Crystal & Symmetry & System & Theory & Remark & Result & experiment \\
\hline
rhombohedral thiazyl fluoride trimer & #148 & - & r2SCAN+D4 & - & calculated density 2.37 g/cc; decomposition energy ΔE$_d$ (compound minus competing phases) 393 meV/atom & N3S3F3 (tetragonal, P-421c): density = 2.326 g/cm³ (293 K) \\
monoclinic LiNiFeF$_5$ & #15 & - & r2SCAN+U & - & largest local moment 3.44 Bohr magnetons; magnetisation μ$_{0M}$ 0.00 T; energy of the lowest non-ferromagnetic order relative to the ferromagnetic state -3.8 meV per magnetic atom & - \\
hexagonal La$_3$TiBi$_5$ & #193 & - & DFT (PBE) & - & ΔE$_f$ -0.80 eV/atom & - \\
rhombohedral caesium hexafluorobismuthate & #148 & - & HSE06 hybrid DFT & - & volume 20.6 Å³/atom & volume = 18.78 Å³/atom (diffraction) \\
La2CuTiO6 & P-1 & - & r2SCAN meta-GGA & - & largest local moment 0.67 Bohr magnetons; magnetisation μ$_{0M}$ 0.00 T; energy of the lowest non-ferromagnetic order relative to the ferromagnetic state -10 meV per magnetic atom & - \\
tetragonal Cs$_2$SnO$_2$F$_2$ & #139 & - & r2SCAN+rVV10 & - & calculated density 5.90 g/cc; E$_{coh}$ 4.19 eV/atom & - \\
monoclinic ordered Cs$_{0.25}$Na$_{0.5}$Li$_{0.25}$N$_3$ & #5 & - & r2SCAN meta-GGA & - & calculated density 2.31 g/cc; E$_{coh}$ 3.96 eV/atom & - \\
monoclinic Pb$_3$FeAs$_8$O$_{24}$ & #10 & - & r2SCAN+U+rVV10 & - & computed band gap 2.66 eV & - \\
β-beryllium monoxide & - & - & AFQMC on cohesion (against r2SCAN) & - & cohesive energy correction ΔE$_{coh}$ from AFQMC -0.10 eV/atom & - \\
monoclinic MnGa$_2$Cl$_8$ & #12 & - & r2SCAN+U+rVV10 & - & volume 25.9 Å³/atom & - \\
rhombohedral ordered Mg$_{0.5}$Zn$_{0.5}$Be$_2$N$_2$ & #166 & - & DFT (PBE) & - & ΔE$_f$ -0.80 eV/atom & - \\
tetragonal samarium orthoniobate & #141 & - & a learned potential, quasi-harmonic to first order, on a structure that the potential relaxed and DFT didn't & - & α$_L$ (directional avg., 300 K, ML potential) 2.6 10⁻⁶/K; MLIP-predicted mean CLTE, 300 K to 1000 K 3.4 10⁻⁶/K; Grüneisen γ (300 K, ML potential) 0.47; thermal pressure coefficient αK_T at 300 K (MLIP) 0.99 MPa/K; linear thermal expansion coefficient along the a axis at 300 K from a machine-learning potential -1.3 10⁻⁶/K; coefficient of thermal expansion in the b direction at 300 K calculated with a machine learning interatomic potential -1.3 10⁻⁶/K & - \\
monoclinic cobalt diantimonide & #14 & - & r2SCAN meta-GGA & - & volume 20.1 Å³/atom & - \\
monoclinic KCoS$_2$ & #15 & - & r2SCAN meta-GGA & - & computed lowest direct bandgap 0.39 eV & - \\
trigonal MgH$_6$C$_2$O$_6$S$_2$ & #147 & orbitals: C H Mg O S & r2SCAN+rVV10 & - & O p contribution to the monolayer valence band maximum 97 %; S s contribution to the monolayer valence band maximum 0.0 %; S p contribution to the monolayer valence band maximum 0.0 %; C s-orbital character of the CBM in the freestanding monolayer 12 %; monolayer CBM C(p) fraction 0.0 %; H s-orbital character of the CBM in the freestanding monolayer 26 % & - \\
hexagonal TiV$_2$Cd$_5$B$_4$ & #187 & - & r2SCAN meta-GGA & - & G-modulus 73 GPa; Young modulus 181 GPa & - \\
tetragonal HgAt & #139 & - & HSE06 with spin-orbit coupling & - & difference between the direct and fundamental band gaps (HSE06+SOC) 0.31 eV; HSE06 band gap reduction due to spin-orbit coupling 0.47 eV & - \\
orthorhombic LaLuS$_3$ & #63 & - & r2SCAN+rVV10 & - & decomposition energy for release of solid S 2.52 eV per S atom; weight loss as sulfur in the first decomposition step 2.0 % & - \\
orthorhombic Cs$_3$TaS$_4$ & #62 & - & DD-r2SCANH with spin-orbit coupling & - & computed band gap 5.08 eV & - \\
tetragonal MnCoPtAl & #129 & - & r2SCAN meta-GGA & - & volume 13.1 Å³/atom & - \\
triclinic manganese(III) oxide hydroxide & #1 & - & r2SCAN+U & - & largest local moment 3.42 Bohr magnetons; magnetisation μ$_{0M}$ 0.00 T; energy of the lowest non-ferromagnetic order relative to the ferromagnetic state -7.3 meV per magnetic atom & - \\
β-beryllium dihydroxide & - & - & r2SCAN meta-GGA & - & magnetization M 0.00 μB per atom & - \\
half-Heusler TiPtSn & F-43m & - & r2SCAN+rVV10 & - & calculated density 10.22 g/cc; E$_{coh}$ 5.73 eV/atom & - \\
monoclinic DyTiO$_3$Cl & #12 & - & r2SCAN meta-GGA & - & ΔE$_f$ -3.43 eV/atom & - \\
orthorhombic CaRuRh & #63 & - & r2SCAN meta-GGA & - & ΔE$_f$ -0.20 eV/atom & - \\
Cs2NiP2 & Cmcm & - & r2SCAN+rVV10 & - & magnetization M 0.00 μB per atom & - \\
orthorhombic LiSmO$_2$ & #62 & - & HSE06 hybrid DFT & 4f levels left out & computed lowest direct bandgap 4.14 eV & - \\
orthorhombic K$_2$GdF$_5$ & #63 & - & r2SCAN+rVV10 & - & volume 17.1 Å³/atom & - \\
Rb2HgF4 & Amm2 & - & HSE06 hybrid DFT & - & volume 19.6 Å³/atom & - \\
KTiTe2 & P-6m2 & - & r2SCAN meta-GGA & - & volume 29.6 Å³/atom & - \\
hexagonal K$_3$Mo$_2$Br$_9$ & #176 & - & r2SCAN+rVV10 & - & ΔE$_f$ -1.31 eV/atom & - \\
cubic MnFeCoPt & #216 & - & r2SCAN meta-GGA & - & ΔE$_f$ -0.33 eV/atom & - \\